crystal, space group, case, method, remark, result, lab value
monoclinic Ag2O4SiZn, Pc, -, SevenNet-0 (machine-learned potential), -, volume 13.6 Å³/atom, volume = 12.98 Å³/atom (diffraction)
tetragonal HfMgPdZr(110) surface, P4mm, 6.9 Å film, DFT-PBEsol, -, surface energy 1.69 J/m2, -
LiZrPtGa, F-43m, "(110) surface, 6.7 Å film", r2SCAN+rVV10, -, surface energy 1.90 J/m2, -
orthorhombic Ca2N3V, Cmc21, -, M05-2X, -, computed widest gap near the Fermi level 5.802 eV; computed gap between filled and empty levels 5.802 eV, -
CCo4Fe2Ge2, -, "(101)-oriented slab, about 12 Å thick ({111} on the underlying cubic axes), with Rh for the outermost Co", hybrid DFT (HSE06), -, computed band gap 0.00 eV, -
tetragonal As4In2SnZn, I-42m, "P incorporated on the As sublattice, 1 in 16", MACE-MPA-0 (machine-learned potential), -, substitution energy 0.01 eV, -
monoclinic ordered In0.25Ga0.75P0.75As0.25, Cm, "neutral P-on-Ga antisite defect (site 1 of 4), 32-atom cell", PBEsol0, doubtful, computed widest gap near the Fermi level 1.364 eV, -
KIrS2, R3m, "(11-20) surface, 5.5 Å film", DFT (r2SCAN), -, work function 3.50 eV, -
monoclinic Ca5LaN4, C2/m, -, DFT-PBEsol, -, density of states within about 0.2 eV of the Fermi level 0.238 states/eV per atom; shear modulus (Hill average) 35.67 GPa; Young's modulus (Hill average) 89.30 GPa; Poisson's ratio (Hill average) 0.252; longitudinal speed of sound in a polycrystal 5.720 km/s; transverse speed of sound in a polycrystal 3.294 km/s, -
tetragonal Au2BaGaSi, P4/nmm, "neutral Ga vacancy, 30-atom cell, from the pure elements", OFR2, doubtful: it includes the strain energy of another functional's geometry, formation energy 1.10 eV, -
orthorhombic CuO4Ru, Pnc2, "neutral Cu-on-Ru antisite defect, 24-atom cell, from the pure elements", DFT (r2SCAN), -, formation energy 3.61 eV, -
monoclinic Ag2Ni3Pd3Sn4, P2/m, "neutral Ag vacancy (site 2 of 2), 24-atom cell, from the pure elements", hybrid DFT (HSE06), doubtful: it includes the strain energy of another functional's geometry, formation energy 0.57 eV, -
tetragonal Cl2FFeK, P4/mmm, "Br incorporated on the F sublattice, 1 in 6", PBE0, doubtful, computed widest gap near the Fermi level 4.534 eV, -
orthorhombic Ga3Sr2, Cmcm, -, hybrid DFT (HSE06), -, density of states within about 0.4 eV of the Fermi level 0.457 states/eV per atom, -
RbMo3Se3, P63/m, "(10-10) surface, 8.0 Å film", DFT (LDA), -, work function 3.02 eV, -
orthorhombic Ba2CdSe3, Pnma, "Ga incorporated on the Cd sublattice, 1 in 8", DFT (LDA), doubtful: it includes the strain energy of another functional's geometry, substitution energy 0.52 eV, -
rhombohedral As2GeTe4, R-3m, "In incorporated on the Te sublattice (3-fold site), 1 in 16", r2SCAN+rVV10, -, lattice constant a 4.093 Å; lattice constant c 39.59 Å; mean distance from the doped site to its 3 nearest neighbours 2.771 Å; change in volume per atom -1.810 %, -
orthorhombic TiZnZr4, Cmmm, -, DFT-PBEsol, -, lowest optical phonon at the zone centre (negative if imaginary) 95.90 cm⁻¹, -
lacunar spinel GaSe8V4(001) surface, F-43m, 15.1 Å film, hybrid DFT (HSE06), -, ionization energy 5.63 eV, -
orthorhombic Pd3Ti2, Cmcm, -, DFT (r2SCAN), -, formation energy -0.63 eV/atom, -
tetragonal Ag2BeS4Sn, I-4, -, DFT-PBEsol, -, elastic Debye temperature 260.2 K, -
monoclinic F5SnW, C2/c, -, PET-MAD-S 1.6 (machine-learned potential), -, lowest optical phonon at the zone centre (negative if imaginary) -76.62 cm⁻¹, -
Ca3Ga4Si2, -, "(110)-oriented slab, about 8 Å thick (on the ordered crystal's own axes), with Y for the outermost Ca", DFT (r2SCAN), -, density of states within about 0.2 eV of the Fermi level 0.306 states/eV per atom, -
BiInF6, R-3, "neutral Bi-on-In antisite, 32-atom cell", rVV10, -, computed widest gap near the Fermi level 3.627 eV; computed gap between filled and empty levels 3.627 eV, -
tetragonal Sc2YZn, P4/mmm, -, DFT (r2SCAN), -, density of states within about 0.4 eV of the Fermi level 1.160 states/eV per atom, -
BaMnRuP2, I-4m2, -, SevenNet-l3i5 (machine-learned potential), -, elastic constant C44 32.59 GPa; Poisson's ratio (Hill average) 0.293; longitudinal speed of sound in a polycrystal 4.584 km/s; transverse speed of sound in a polycrystal 2.479 km/s; elastic Debye temperature 305.9 K, -
MgCd5S2Te4, P1, -, r2SCAN+D3(BJ)-ATM, -, computed widest gap near the Fermi level 0.883 eV; computed gap between filled and empty levels 0.883 eV, -
Sr2PtSn6, P-3m1, -, DFT (r2SCAN), -, formation energy -0.51 eV/atom, -
trigonal Al6Ge2Pd, P31m, "neutral Al vacancy (12-fold site), 27-atom cell", MN15-L, -, density of states within about 0.4 eV of the Fermi level 0.250 states/eV per atom, -
orthorhombic AsBa2GaP(100) surface, Pmmn, 8.6 Å film, DFT (r2SCAN), -, surface energy 0.33 J/m2, -
orthorhombic AgBaS2ScSe(110) surface, Cmcm, 11.5 Å film, HISS, -, electron affinity 2.53 eV, -
CrSeI, P21/m, "sheet, 1 layer", HSE12s, -, net magnetic moment 1.00 μB/atom, -